According to revPBE, antiperovskite Sc3InN has a calculated E_gap of 0.0 eV. According to DFT-LDA, wurtzite Si0.5Ge0.5 (No. 186) (+2.4% (0001) biaxial strain) has an elastic strain energy of 15.23 meV per atom and an avg. in-plane stress (+ = tension) of 4.725 GPa. In the lab, unstrained GeO2 (P42/mnm) shows a C13 of 187.4 GPa (single crystal, ultrasonics). In the lab, unstrained GeO2 (rutile structure, P42/mnm) shows a C11 of 337.2 GPa (298 K) and a C12 of 188.2 GPa (298 K). In the lab, unstrained GeO2 (rutile, P42/mnm) shows a shear modulus of 150.9 GPa (293 K, Hill average of single-crystal elastic constants, ultrasonic pulse). In the lab, unstrained GeO2 (tetragonal, P42/mnm) shows a Young's modulus of 378 GPa. According to DFT (PBEsol), rutile GeO2 (No. 136) (+1.5% (001) biaxial strain) has a modulus of rigidity (Hill average) of 124.8 GPa, a Hill-averaged Young's modulus of 309.6 GPa, an elastic constant C11 of 249.4 GPa, an elastic constant C12 of 130.0 GPa and an elastic constant C13 of 150.2 GPa. Experimentally, unstrained Mg2Si (antifluorite, Fm-3m) has a band gap of 0.77 eV (0 K, indirect). At the PBEsol+D3(BJ) level, Mg2Si (No. 225) (-1.5% (001) biaxial strain) (remark: doubtful: the gap is so narrow that the bands may be crossed or inverted) shows a calculated E_gap of 0.1 eV.